First-principles data

Calculations on cubic Cu1 S4 V2 in Fd-3m with HSE06 hybrid DFT yield a formation energy of -1.05 eV/atom. Calculations on orthorhombic vanadium(III) oxychloride in Pmmn with vdW-DF2 (remark: in its own antiferromagnetic order) yield a net magnetic moment of 0.00 μB/atom. Calculations on EuIn2As2 in P63/mmc with PBE+D3 yield a longitudinal speed of sound of 3.62 km/s, a transverse speed of sound of 2.03 km/s and a Debye temperature of 224 K. Calculations on Sr4V2O4(Se2O5)(SeO3)4 in Fdd2 (on the r2SCAN structure) with TASK yield a calculated band gap of 3.31 eV. When Sr4V2O4(Se2O5)(SeO3)4 (Fdd2) is measured, the band gap is 2.66 eV (powder, UV-vis diffuse reflectance).